With GGA-PBE, we obtain for MnP-type FeP (-1% (010) biaxial strain) a net moment of 0.00 μB per atom.

Calculations on monoclinic O12Si3Sn2Ti (space group P2) with r2SCAN meta-GGA yield a mean electron mass of 0.86 electron masses.

With HSE06@PBE, we obtain for monoclinic Al5As7Ga2 (space group C2) (ordering with C2 symmetry, 52% of pairs unlike) a computed smallest direct gap of 2.266 eV.

Calculations on monoclinic Cd2MnTe4Zn (space group Cm) with MACE-MPA-0 (machine-learned potential) yield a bulk modulus of 38 GPa.

With SevenNet-0 (machine-learned potential), we obtain for tetragonal ordered W0.75Mo0.25O3 (space group P4/mmm) (-1.2% (110) biaxial strain) an energy relative to the unstrained cell of 5.252 meV/atom and a mean in-plane stress, positive in tension of -4.973 GPa.

Calculations on rhombohedral La2NiO6Zn (space group R-3) (+3% uniaxial deformation along [0001], cell otherwise fixed) with GGA-PBEsol (remark: doubtful) yield a static permittivity of 36.1.

Calculations on tetragonal NbW2 (space group I4/mmm) (-0.8% (001) biaxial strain) with PET-MAD-S 1.6 (machine-learned potential) yield a lowest optical phonon at the zone centre (negative if imaginary) of 140.2 cm⁻¹.

With SevenNet-l3i5 (machine-learned potential), we obtain for hexagonal-diamond Ge (+2.4% (0001) biaxial strain) (remark: without LO-TO splitting) a top optical phonon of 215 cm⁻¹. In experiments on unstrained Ge (4-layer polytype, P63/mmc), the highest zone-centre phonon is 299 cm⁻¹ (powder, Raman).

Calculations on trigonal In2NP (space group P3m1) ([1-100], [0001] shear strain component = +1.5%) with GGA-PBE yield a mean distance to the nearest neighbour of 2.295 Å, a shortest distance from N to its first shell of neighbours of 2.192 Å and a longest distance from N to its first shell of neighbours of 2.319 Å.

With GGA-PBE, we obtain for ZnIn2SiO6 (space group R-3) (+3% biaxial strain in the (0001) plane, other dimensions held) a mean distance to the nearest neighbour of 1.948 Å, a shortest distance from In to its first shell of neighbours of 2.154 Å and a longest distance from In to its first shell of neighbours of 2.154 Å.

Calculations on FeCoPd2 (space group F-43m) with GGA-PBEsol yield a net moment of 1.36 μB per atom.

Calculations on monoclinic O9Pb3Ti2Zr (space group Cm) with WC yield a hole mass (harmonic mean over directions) of 0.523 m_e.

Calculations on BiRuO3 (space group R3c) with vdW-DF-C09 yield an energy of formation of -1.19 eV per atom.

With SCAN, we obtain for trigonal F6Li2Zr (-0.5% (0001) biaxial strain) (remark: doubtful) a hole mass (harmonic mean over directions) of 4.126 m_e.

With GGA-PBE, we obtain for rock-salt AgCl (+1% (001) biaxial strain) a mean electron mass of 0.27 electron masses. In the lab, unstrained AgCl (Fm-3m) shows an electron mass of 0.43 m_e.

Calculations on MnCoNi6 (space group P4/mmm) with GGA-PBEsol yield an elastic constant C13 of 170.1 GPa, an elastic constant C33 of 301.6 GPa, an elastic constant C44 of 145.0 GPa, a largest spin moment on one atom of 3.224 μB, a Poisson's ratio (Hill average) of 0.288 and a longitudinal speed of sound in a polycrystal of 6.246 km/s.

With GGA-PBE, we obtain for orthorhombic OSTa (space group Cmmm) an energy of formation of -1.66 eV per atom.

Calculations on monoclinic CaF6LiMn (space group Cc) with r2SCAN meta-GGA yield a net moment of 0.44 μB per atom.

With r2SCAN+rVV10, we obtain for trigonal Ga2Ge2Te5 (space group P-3m1) a lattice constant a of 4.091 Å, a lattice constant c of 16.66 Å, a density of 6.345 g/cm³ and a mean distance to the nearest neighbour of 2.812 Å.

With GGA-PBEsol, we obtain for a sheet of ordered SnS0.5Se0.5 a lowest optical phonon at the zone centre (negative if imaginary) of 43.07 cm⁻¹.

Calculations on a sheet of NbPdSe6Ta (+2.4% in-plane biaxial strain) with DFT-LDA yield a density of states within about 0.2 eV of the Fermi level of 0.185 states/eV per atom, an energy relative to the unstrained cell of 10.84 meV/atom and a mean in-plane stress, positive in tension of 2.090 N/m.

With MACE-MPA-0 (machine-learned potential), we obtain for cubic Fe (space group Im-3m) (-0.8% (001) biaxial strain) a volume of 11.8 Å³ per atom. As measured, unstrained Fe (Im-3m) has a volume of 11.78 Å³/atom (298 K, diffraction).

Calculations on rosiaite (O6PbSb2) (+0.8% (10-10) biaxial strain) with r2SCAN meta-GGA yield a hole mass (harmonic mean over directions) of 0.683 m_e, an energy relative to the unstrained cell of 0.967 meV/atom and a mean in-plane stress, positive in tension of 1.317 GPa.

With PBE+D2, we obtain for monoclinic ordered Ge0.5Si2.5N4 (space group Pm) (under uniaxial strain of +2% in the [010] direction) a computed band gap of 3.66 eV.

Calculations on w-BN (space group P63mc) (-3% uniaxial strain along [11-20], other dimensions held) with non-SCC DFTB (tight binding) yield an energy relative to the unstrained cell of 13.60 meV/atom and a uniaxial stress, positive in tension of -23.93 GPa.

With GGA-PBEsol, we obtain for MgZnO2 (space group Imma) a computed band gap of 1.75 eV. In experiments on Mg0.5Zn0.5O (alloy), the band gap is 4.5 eV (film).

Calculations on trigonal ordered NbS1.5Se0.5 (space group P3m1) with GFN1-xTB (tight binding) (remark: without LO-TO splitting) yield a top optical phonon of 340 cm⁻¹.

With GGA-PBE, we obtain for tetragonal ordered CuGa0.5Al0.5Te2 (space group I-4) (under uniaxial strain of +1.2% in the [100] direction) a mean electron mass of 0.06 electron masses.

With GGA-PBE, we obtain for tetragonal Al5CoW2 (space group P4/mmm) (+1.5% uniaxial deformation along [100], cell otherwise fixed) a density of states within about 0.2 eV of the Fermi level of 0.417 states/eV per atom, a spin polarisation near the Fermi level of -55.02 % and a largest spin moment on one atom of 1.327 μB.

With rigid-ion Morse (force field), we obtain for SnGe2SiO8 (space group Imm2) (-1.5% biaxial strain in the (100) plane) an energy relative to the unstrained cell of 6.728 meV/atom and a mean in-plane stress, positive in tension of -7.668 GPa.

With DFT-LDA, we obtain for a sheet of WS2 (-1.5% biaxial strain in its plane) an electron affinity of 3.95 eV.

With GGA-PBEsol, we obtain for ScGaO3 (space group R32) (R32 order with 75% unlike pairs) a volume of 10.7 Å³ per atom.